First-principles data

| formula | space group | functional | bulk elastic modulus [GPa] | expt. |
|---|---|---|---|---|
| SrCaPI | R3m | PET-OMAD-S (machine-learned potential) | 31 | - |
| RaLi2SiS4 | I-42m | GGA-PBEsol | 44 | - |
| NbZrTa2Si2 | Fmm2 | PET-MAD-S 1.6 (machine-learned potential) | 160 | - |
| Sr2H3Br | P-3m1 | SOGGA | 39 | - |
| GaAl2BSb4 | P3m1 | GGA-PBEsol | 59 | - |
| rock salt yttrium monosulphide | - | r²SCAN | 101 | bulk modulus = 93 GPa (powder, high-pressure energy-dispersive XRD) |
| Ag2Pd3Ni5 | C2 | SevenNet-l3i5 (machine-learned potential) | 162 | - |
| copper selenophosphate (Cu3PSe4) | P-43m | HSE03 | 64 | - |